Formula; Symmetry; Case; Method; Remark; Result; observed
AgPbSn; Fmmm; -; MACE-MPA-0 (machine-learned potential); -; lowest zone-centre optic mode frequency (negative when imaginary) 33.35 cm-1; -
ordered SrSe₀.₇₅S₀.₂₅; Pm3̄m, cubic; neutral native sulfur interstitial (Sᵢ), 32-atom host supercell, chemical potentials taken from the elemental phases; revPBE+D3(BJ); -; ΔE_f 0.76 eV; -
(010)-oriented In₃PAsSb surface; Imm2, orthorhombic; 6.5 Å thick film; PBE; doubtful: it includes the strain energy of another functional's geometry; surface energy γ 0.45 J m-2; -
P-AuBr; -; zinc atom occupying a gold lattice site (Zn_Au), -1.6% (001) epitaxial strain, dopant fraction 1/16; PET-OMat-S+D3(BJ) (machine-learned potential); -; energy of substitution -0.50 eV; -
cubic Laves phase LaRu₂; -; neutral antisite ruthenium on the lanthanum sublattice (Ru_La), 24-atom host supercell, Ru-rich regime; LDA; -; ΔE_f 2.68 eV; -
ordered InTe₀.₅Se₀.₅; P6₃mc, hexagonal; -; r2SCAN+D3(BJ); -; m_e* 0.10 m_0; -
Sc₂YInO₆; R3, rhombohedral; neutral native indium interstitial (Inᵢ), 40-atom host supercell, chemical potentials taken from the elemental phases; r2SCAN; doubtful: it includes the strain energy of another functional's geometry; ΔE_f 6.88 eV; -
ordered In₀.₅Ga₀.₅Se₀.₁₂₅S₀.₃₇₅Te₀.₅; -; two-dimensional (2D) nanosheet; PBE; doubtful; valence band maximum below the vacuum level 5.41 eV; -
HfZrTi2N4; R-3m; -; PET-MAD-S 1.6 (machine-learned potential); -; bulk elastic modulus 229 GPa; -
Al₃NO₃; R3̄m, rhombohedral; neutral vacancy on the nitrogen sublattice (V_N), 56-atom supercell; r2SCAN+D4; -; "net spin magnetic moment per cell 1 μB; maximum local spin moment 0.183 μB"; -
NbWSe₄; P6̄m2, hexagonal; scandium atom occupying a tungsten lattice site (Sc_W), 1/4 substitution; LAK; doubtful; DOS within ~0.4 eV of E_F 0.590 states/eV per atom; -
(100)-oriented CoNiSi₄ surface; C2/m, monoclinic; 6.2 Å thick film; optB88-vdW; -; vacuum work function 5.04 eV; -
InAlPSb; P3m1; neutral P-on-Al antisite, 36-atom cell; PBEsol; -; computed gap between the highest occupied and lowest unoccupied levels 0.000 eV; -
(100)-oriented SrCaGe surface; Pnma, orthorhombic; 8.2 Å thick film; PBE; -; valence band maximum below the vacuum level 2.16 eV; -
CaF2; Fm-3m; Se substituting for F, 1 in 16; PBEsol; -; "a-axis lattice constant 5.581 Å; average distance from the impurity site to the 4 nearest atoms 2.626 Å; per-atom volume change ΔV/V_0 9.181 %"; -
PdNiGeSi; Pmm2; (110) surface, 9.3 Å film; r2SCAN; -; computed band gap 0.00 eV; -
(110)-oriented L21 NbRu₂Al surface; -; 4.3 Å thick film; LDA; -; "mean NN distance 2.505 Å; slab thickness between the outermost nuclei 2.292 Å; shortest interatomic distance d_min 2.469 Å"; -
In3Al3SbP2As3; P31m; -; LDA; doubtful: it includes the strain energy of another functional's geometry; ΔE_mix vs. P3m1 InAlPAs and P3m1 InAlSbAs -9.612 meV per atom; -
Si2CGe; Cm; (010) surface, 8.6 Å film; PBEsol; -; DOS within ~0.2 eV of E_F 0.148 states/eV per atom; -
ordered Sn₀.₁₂₅Si₀.₃₇₅Ge₀.₅; P4̄3m, cubic; antimony atom occupying a tin lattice site (Sb_Sn), 1/4 substitution; r2SCAN; -; energy of substitution 0.69 eV; -
Ge3C; P3m1; neutral Ge interstitial, 32-atom cell, Ge-rich; PBEsol; doubtful: it includes the strain energy of another functional's geometry; ΔE_f 2.14 eV; -
TaS₂; R3̄m, rhombohedral; two-dimensional (2D) nanosheet, number of layers: 1; rev-vdW-DF2; -; vacuum work function 5.17 eV; TaS2 (P63/mmc): work function = 5.6 eV
(001)-oriented orthorhombic Co₂P surface; -; 9.8 Å thick film; PBEsol; -; DOS within ~0.2 eV of E_F 1.242 states/eV per atom; -
(010)-oriented Nb₂Cr₂CN surface; P2₁/m, monoclinic; 9.1 Å thick film; r2SCAN; -; DOS within ~0.2 eV of E_F 0.628 states/eV per atom; -